Simulation summary

At the DFT-PBEsol level, MgGeN2 (space group R-3m) shows a lattice constant a of 2.964 Å, a lattice constant c of 14.91 Å, a density of 5.487 g/cm³, a mean distance to the nearest neighbour of 2.079 Å, a shortest distance from Ge to its first shell of neighbours of 2.040 Å and a longest distance from Ge to its first shell of neighbours of 2.040 Å. In experiments on MgGeN2 (Pna21), the density is 4.41 g/cm³ (X-ray density, X-ray powder diffraction).

According to DFT-r2SCAN, Cu2SnTe3 (space group Imm2, No. 44) (at a pressure of 3 GPa) has a lattice constant a of 4.288 Å, a lattice constant b of 12.77 Å, a lattice constant c of 5.973 Å, a density of 6.382 g/cm³, a mean distance to the nearest neighbour of 2.564 Å and a shortest distance from Te to its first shell of neighbours of 2.524 Å. Experimentally, Cu2SnTe3 (Imm2) has a = 4.274, b = 12.833 Å (powder XRD, on the paper's own axes). Experimentally, Cu2SnTe3 (tetragonal) at ambient pressure has a density of 6.21 g/cm³.

According to DFT-r2SCAN, TiWVC3 (space group P3m1, No. 156) has a lattice constant a of 3.022 Å, a lattice constant c of 7.427 Å, a density of 9.007 g/cm³, a mean distance to the nearest neighbour of 2.130 Å, a shortest distance from W to its first shell of neighbours of 2.157 Å and a longest distance from W to its first shell of neighbours of 2.163 Å.

According to r2SCAN+D3(BJ), 4H-gallium selenide (uniaxial strain ε = +1% along [1-100]) has a lattice constant a of 3.781 Å, a lattice constant c of 32.12 Å, a density of 4.999 g/cm³, a mean distance to the nearest neighbour of 2.444 Å, a shortest distance from Se to its first shell of neighbours of 2.457 Å and a longest distance from Se to its first shell of neighbours of 2.465 Å. In experiments on unstrained GaSe (phase not stated), the density is 5.03 g/cm³ (298 K). In experiments on unstrained GaSe (δ, P63mc), a = 3.755, c = 31.99 Å (single crystal, X-ray diffraction).

According to DFT-r2SCAN, CaTlSbBr2Cl4 (space group C2, No. 5) has a lattice constant a of 7.209 Å, a lattice constant b of 12.27 Å, a lattice constant c of 6.950 Å, a density of 3.611 g/cm³, a mean distance to the nearest neighbour of 2.769 Å and a β of the conventional cell of 92.05 °.

At the DFT-r2SCAN level, γ''-NbNi3 (uniaxial strain ε = -1% along [001]) shows a lattice constant a of 3.619 Å, a lattice constant c of 7.341 Å, a density of 9.293 g/cm³, a mean distance to the nearest neighbour of 2.559 Å, a shortest distance from Ni to its first shell of neighbours of 2.559 Å and a longest distance from Ni to its first shell of neighbours of 2.577 Å. In the lab, unstrained NbNi3 (γ'' (body-centred tetragonal), I4/mmm) shows a = 3.624, c = 7.406 Å.

At the DFT-r2SCAN level, Mg2CdSe2Te (space group Cmc2_1, No. 36) shows a lattice constant a of 13.13 Å, a lattice constant b of 7.532 Å, a lattice constant c of 7.092 Å, a density of 4.228 g/cm³ and a mean distance to the nearest neighbour of 2.629 Å.

According to DFT-r2SCAN, SnGe2Si2 (space group R3m, No. 160) has a lattice constant a of 4.075 Å, a lattice constant c of 49.99 Å, a density of 4.437 g/cm³ and a mean distance to the nearest neighbour of 2.442 Å.

At the DFT-r2SCAN level, YScAl2N4 (space group C2/m) (+3% biaxial strain in the (001) plane) shows a lattice constant a of 10.50 Å, a lattice constant b of 3.186 Å, a lattice constant c of 5.357 Å, a density of 4.614 g/cm³, a mean distance to the nearest neighbour of 2.101 Å and a shortest distance from Al to its first shell of neighbours of 2.002 Å.

According to DFT-HSE06, BiNbO4 (bismuth niobate) (space group C2/c, No. 15) (under biaxial strain of +2% in the (001) plane) has a lattice constant a of 7.290 Å, a lattice constant b of 11.47 Å, a lattice constant c of 5.166 Å, a density of 7.572 g/cm³, a mean distance to the nearest neighbour of 1.957 Å and a shortest distance from Bi to its first shell of neighbours of 2.409 Å. Experiment gives unstrained BiNbO4 (phase not stated) a density of 7.297 g/cm³ (from XRD lattice parameters).

According to DFT-r2SCAN, SrCaGe2Se4 (space group P2/m) has a lattice constant a of 7.223 Å, a lattice constant b of 4.167 Å, a lattice constant c of 7.242 Å, a density of 4.755 g/cm³, a mean distance to the nearest neighbour of 2.902 Å and a β of the conventional cell of 109.4 °.

According to r2SCAN+rVV10, AlSiTe3 (space group C2/m, No. 12) (under biaxial strain of +0.5% in the (001) plane) has a lattice constant a of 6.890 Å, a lattice constant b of 11.94 Å, a lattice constant c of 7.520 Å, a density of 4.932 g/cm³, a mean distance to the nearest neighbour of 2.535 Å and a shortest distance from Al to its first shell of neighbours of 2.837 Å.

At the DFT-r2SCAN level, Pb3SnS4 (space group C2/m) shows a lattice constant a of 13.92 Å, a lattice constant b of 4.197 Å, a lattice constant c of 7.270 Å, a density of 6.897 g/cm³, a mean distance to the nearest neighbour of 2.941 Å and a β of the conventional cell of 100.0 °.

At the DFT-r2SCAN level, HgZnTe2 (space group P-4m2, No. 115) (under biaxial strain of +1.5% in the (001) plane) shows a lattice constant a of 4.538 Å, a lattice constant c of 6.258 Å, a density of 6.715 g/cm³, a mean distance to the nearest neighbour of 2.719 Å, a shortest distance from Hg to its first shell of neighbours of 2.837 Å and a longest distance from Hg to its first shell of neighbours of 2.837 Å.

At the DFT-r2SCAN level, K2NaYI6 (space group R3, No. 146) shows a lattice constant a of 8.443 Å, a lattice constant c of 21.27 Å, a density of 3.610 g/cm³ and a mean distance to the nearest neighbour of 3.148 Å.

According to DFT-r2SCAN, BaSrAg2S2Se (space group Cm, No. 8) has a lattice constant a of 14.75 Å, a lattice constant b of 4.401 Å, a lattice constant c of 6.122 Å, a density of 5.135 g/cm³, a mean distance to the nearest neighbour of 2.702 Å and a β of the conventional cell of 108.2 °.

At the DFT-r2SCAN level, MgBeCd4Se2Te4 (space group C2) shows a lattice constant a of 6.247 Å, a lattice constant b of 18.57 Å, a lattice constant c of 6.256 Å, a density of 5.268 g/cm³, a mean distance to the nearest neighbour of 2.597 Å and a β of the conventional cell of 90.64 °.

At the DFT-r2SCAN level, TiNiSi4 (space group P4/mmm, No. 123) shows a lattice constant a of 3.558 Å, a lattice constant c of 6.905 Å, a density of 4.159 g/cm³, a mean distance to the nearest neighbour of 2.388 Å, a shortest distance from Ni to its first shell of neighbours of 2.341 Å and a longest distance from Ni to its first shell of neighbours of 2.341 Å.

According to r2SCAN+D3(BJ), β-SeO2 (space group Pmc21) has a lattice constant a of 5.088 Å, a lattice constant b of 4.497 Å, a lattice constant c of 7.425 Å, a density of 4.338 g/cm³, a mean distance to the nearest neighbour of 1.684 Å and a mean distance from Se to its 3 nearest neighbours of 1.745 Å. When SeO2 (downeyite, P42/mbc) is measured, the density is 4.15 g/cm³.

At the DFT-r2SCAN level, BaMgAsBr (space group P4/nmm, No. 129) (under biaxial strain of +2% in the (110) plane) shows a lattice constant a of 4.794 Å, a lattice constant c of 10.59 Å, a density of 4.321 g/cm³, a mean distance to the nearest neighbour of 2.985 Å, a shortest distance from Br to its first shell of neighbours of 3.213 Å and a longest distance from Br to its first shell of neighbours of 3.440 Å.

According to DFT-r2SCAN, Ni2AuSn (space group Cmcm, No. 63) has a lattice constant a of 6.008 Å, a lattice constant b of 8.895 Å, a lattice constant c of 4.328 Å, a density of 12.44 g/cm³ and a mean distance to the nearest neighbour of 2.606 Å.

At the DFT-r2SCAN level, Ge4SSeTe2 (space group R3m, No. 160) (at a pressure of 4.5 GPa) shows a lattice constant a of 3.961 Å, a lattice constant c of 39.83 Å, a density of 6.045 g/cm³, a mean distance to the nearest neighbour of 2.685 Å, a shortest distance from Ge to its first shell of neighbours of 2.568 Å and a longest distance from Ge to its first shell of neighbours of 3.067 Å.

At the DFT-r2SCAN level, Ti2InS (space group R3m, No. 160) shows a lattice constant a of 3.363 Å, a lattice constant c of 21.66 Å, a density of 5.696 g/cm³ and a mean distance to the nearest neighbour of 2.510 Å.

At the DFT-HSE06 level, Mg3HgZn2Te6 (space group P3m1, No. 156) shows a lattice constant a of 4.497 Å, a lattice constant c of 22.22 Å, a density of 4.991 g/cm³ and a mean distance to the nearest neighbour of 2.737 Å.